compound; space group; functional; remark; calculated band gap [eV]; experiment
BaIn2Br6; R3; r2SCAN+rVV10; -; 2.34; -
CuU3O10; P-1; HSE06; -; 3.23; -
Ra₂ZrTiO₆; Fm3̄m; HSE06; -; 3.84; -
Ti₅Nb₃; Pmm2; r2SCAN; -; 0.00; -
C₁₀H₉Cl₂N₃O₅; P1̄; HSE06; -; 2.03; -
C₁₄H₁₅BrO; P2₁; HSE06; -; 4.25; -
Mn₂SnS₄; Cmmm; HSE06; -; 1.44; -
Fe4BiAs12; Im-3; r2SCAN; -; 0.00; -
NpH₂Br₆; Pnnm; HSE06; -; 2.77; -
BaLuCuFeO₅; P4mm; HSE06; -; 2.74; -
K₃ErSi₂O₇; P6₃/mcm; HSE06; 4f levels left out; 5.37; -
C8H20Cu4N2O18P4; P-1; r2SCAN+rVV10; -; 1.52; -
HoAl₃C₃; P6₃/mmc; HSE06; 4f levels left out; 0.55; -
CoPt(NH₃)₄(C₂O₄)₂·4H₂O; I222; HSE06; -; 4.50; -
Sr4N2Te; Cmcm; HSE06; -; 1.05; -
NaAgCuF₅; C2/c; HSE06; -; 1.01; -
InPS₄; C2/m; HSE06; -; 2.32; InPS4 (I-4): band gap 3.44 eV
KPbPmBr₆; P3̄1c; HSE06; 4f levels left out; 5.03; -
Pd₅TlSe; P4/mmm; r2SCAN; -; 0.00; -
RbYMnWO₆; P2₁; HSE06; -; 3.42; -
YCuMgSe₃; P2₁/m; HSE06; -; 1.57; -
Cs₂NiFeS₄; Fddd; HSE06; -; 1.65; -
Ag₂AlF₆; P2₁/c; r2SCAN; -; 0.00; -
C₁₁H₁₁Cl₄N₃OPd; P1̄; HSE06; -; 2.82; -
TaS₃; P2₁/m; HSE06; -; 0.48; TaS3 (orthorhombic, C2221): band gap 0.14 eV (Peierls (CDW) gap, low-temperature state below 215 K, resistivity vs temperature)
Al2SnBr8; C2/m; HSE06; -; 3.87; -
CrMn₂InN; P4/mmm; r2SCAN; -; 0.00; -
Rb₃MnBr₅; I4/mcm; HSE06; -; 4.86; -
MgV₄O₈; C2; HSE06; -; 1.95; -
Bi₂PuO₄Te; P4/mmm; HSE06; -; 0.00; -
NaRa₃RuO₆; R3̄c; HSE06; -; 2.89; -
CuZn₂MnS₄; I4̄2m; HSE06; -; 0.00; -